Simulation summary

DFT (r2SCAN) gives Sc2WCoOs4B2 (No. 10) a critical shear strain γc at peak stress of 29 % and a peak shear stress of the perfect crystal on (001) along the a axis of 17.0 GPa.
DFT (r2SCAN) predicts that Ti3BC2 (No. 63) has a density of 4.74 g/cm^3, a decomposition energy (negative if stable) of 46 meV/atom, an atomization energy per atom of 6.87 eV atom⁻¹ and a DOS at the Fermi level of 0.28 per eV per atom.
r²SCAN+rVV10 predicts that a (110)-oriented surface of full-Heusler Ba2AuSb has an E_surf of 0.63 J/m^2.
r²SCAN+rVV10 predicts that Hg2PoS (I-42d) has a density of 8.54 g/cm^3, a decomposition energy (negative if stable) of 55 meV/atom, an atomization energy per atom of 1.84 eV atom⁻¹ and a DOS at the Fermi level of 0.01 per eV per atom.
DFT (r2SCAN) gives InCrO3 (No. 161) a theoretical band-gap energy of 1.96 eV.
derived from DFT (r²SCAN) gives RbAg(NO3)F (No. 187) a band gap of the r2SCAN starting point for G0W0 of 1.67 eV.
r²SCAN+rVV10 predicts that CoC (Cmcm) has a ΔHf of 0.67 eV atom⁻¹.
r²SCAN+rVV10 gives PtS (No. 131) a ΔHf of -0.52 eV atom⁻¹. In experiments on it, the formation enthalpy is -81.6 kJ/mol, or -0.423 eV/atom (cooperite).
hybrid DFT (HSE06) predicts that AgInS2 (No. 166) has a theoretical band-gap energy of 0.91 eV. When AgInS2 (chalcopyrite, I-42d) is measured, the band gap is 1.9 eV (direct, at unspecified low temperature, electroreflectance).
r²SCAN+rVV10 predicts that Bi2Sn3Te2S4 (R-3m) has a shear modulus μ of 23 GPa and a Young's modulus of 57 GPa.
r²SCAN+U predicts that Ac2NiMnO6 (No. 225) has a K0 of 185 GPa.
r²SCAN+rVV10 gives Pd2Au2MoTe5 (No. 147) a theoretical band-gap energy of 0.00 eV.
DFT (r2SCAN) predicts that HfV2 (No. 141) has a density of 9.26 g/cm^3, an atomization energy per atom of 5.21 eV atom⁻¹ and a DOS at the Fermi level of 1.238 per eV per atom. When HfV2 (Laves C15, Fd-3m) is measured, the density is 9.3 g/cm³.
spin-polarised G0W0 from HSE06 (with r²SCAN+U's spin-orbit coupling added) predicts that LaMnAsTe (No. 59) (start: HSE06) has a HSE06+G0W0 band gap with spin-orbit coupling of 0.80 eV, a conduction-band-edge exchange splitting ΔEex (G₀W₀/HSE06 + SOC) of 0.00 eV and an energy of the lowest unoccupied d state above the CBM (G0W0 on HSE06, with SOC) of 1.04 eV.
r²SCAN+rVV10 gives MoNSeO7 (No. 14) an atomic volume of 14.3 Å³/atom.
DFT (r2SCAN) gives WSi2B2 (No. 41) a K0 of 232 GPa.
DFT (r2SCAN) gives Mn3Al (No. 194) a density of 5.49 g/cm^3, a decomposition energy (negative if stable) of 18 meV/atom, an atomization energy per atom of 3.49 eV atom⁻¹ and a DOS at the Fermi level of 0.51 per eV per atom.
r²SCAN+rVV10 predicts that La2ZnNiS6 (Pc) has a total magnetic moment per atom of 0.05 μ_B/atom.
hybrid DFT (HSE06) predicts that Ca2MgP2 (No. 36) has a theoretical minimum vertical gap between the valence and conduction bands of 2.39 eV.
r²SCAN+rVV10 predicts that Si4O8(O2) (No. 1) has a maximum local moment m_max of 0.57 Bohr magnetons and a μ0M of 0.12 T.
DFT (LDA) gives CoPd7Ga4 (No. 6) (remark: the magnetic order is undecided) a total magnetic moment per atom of 0.00 μ_B/atom.
r²SCAN+rVV10 predicts that Co2GeTe5 (No. 12) (remark: the magnetic order is undecided) has a total magnetic moment per atom of 0.04 μ_B/atom.
DFT (r2SCAN) gives GaAlO3 (No. 148) a theoretical band-gap energy of 4.98 eV. In experiments on GaAlO3 (alloy, R-3c), the band gap is 6.45 eV (film, XPS energy-loss onset).
hybrid DFT (HSE06) gives γ-CuBr (F-43m) a theoretical minimum vertical gap between the valence and conduction bands of 2.20 eV. Measurements on it find a band gap of 2.94 eV (298 K).
r²SCAN+rVV10 gives VMoS4F (No. 160) a ΔHf of -1.08 eV atom⁻¹.
DFT (r2SCAN) predicts that ordered Mg0.5Zn0.5Mn (No. 156) has a K0 of 62 GPa.
r²SCAN+rVV10 gives ScAs3S6 (P21/c) a density of 3.29 g/cm^3, a decomposition energy (negative if stable) of 16 meV/atom and an atomization energy per atom of 3.85 eV atom⁻¹.
r²SCAN+rVV10 predicts that RhZn3As3 (No. 1) has an atomic volume of 18.7 Å³/atom.
DFT (r2SCAN) gives LuFe10Ge2 (No. 71) a total magnetic moment per atom of 1.93 μ_B/atom.
DFT (r2SCAN) predicts that the (10-13) surface of Zr3O (P6222) has an E_surf of 1.83 J/m^2.
r²SCAN+rVV10 predicts that BiSbSe4 (No. 142) has a ΔHf of -0.12 eV atom⁻¹.
DFT (r2SCAN) predicts that Cu5NbO4 (No. 14) has a density of 6.55 g/cm^3, a decomposition energy (negative if stable) of 68 meV/atom, an atomization energy per atom of 4.90 eV atom⁻¹ and a DOS at the Fermi level of 0.19 per eV per atom.